## sodium barium antimonide Na4BaSb2 (space group R-3m)
r2SCAN results
computed lowest direct band-gap energy E_dir: 1.383 eV

## CaF2 (space group Pnma)
LDA results
computed lowest direct band-gap energy E_dir: 7.968 eV
lab value: CaF2 (Fm-3m): smallest direct gap 12.1 eV (far-UV reflectance)

## rhombohedral BaTiO3 (space group R3m), +1.5% uniaxial strain along [11-20]
GW (G0W0@HSE06) results
computed lowest direct band-gap energy E_dir: 4.593 eV
lab value: unstrained BaTiO3 (tetragonal, P4mm): smallest direct gap 3.13 eV (single crystal, 298 K, from k^2 extrapolation, optical absorption edge)

## yttrium lutetium scandium oxide YLu2ScO6 (space group P1)
HSE06 results
computed lowest direct band-gap energy E_dir: 6.082 eV

## rhombohedral Al4C3 (space group R-3m), -1.5% uniaxial strain along [1-100]
DSH results
computed lowest direct band-gap energy E_dir: 3.050 eV

## chalcopyrite MgSnSb2
r2SCAN results
computed lowest direct band-gap energy E_dir: 0.731 eV

## indium aluminum nitride InAl2N3 (space group Imm2), +3.6% biaxial strain in (001), no Poisson relaxation
HSE06 results
computed lowest direct band-gap energy E_dir: 2.650 eV

## lanthanum tantalate (space group C2/c)
evGW0@r²SCAN results
computed lowest direct band-gap energy E_dir: 6.423 eV

## NaO4Cl (space group I-42m)
HSE06 results
computed lowest direct band-gap energy E_dir: 8.538 eV

## rock-salt lead selenide, -3.6% [111] uniaxial strain
B3LYP results
computed lowest direct band-gap energy E_dir: 1.391 eV
strain energy: 6.521 meV per atom
uniaxial stress (tension positive): -1.739 GPa
lab value: unstrained PbSe (rocksalt, Fm-3m): smallest direct gap 0.29 eV (300 K)

## InGaAsP (space group P-4m2), -1.5% uniaxial strain along [001]
HSE06 results
computed lowest direct band-gap energy E_dir: 1.228 eV
strain energy: 1.275 meV per atom
uniaxial stress (tension positive): -1.103 GPa

## silver aluminum telluride (space group I-42d)
HISS+SOC results
computed lowest direct band-gap energy E_dir: 2.247 eV
lab value: band gap 2.27 eV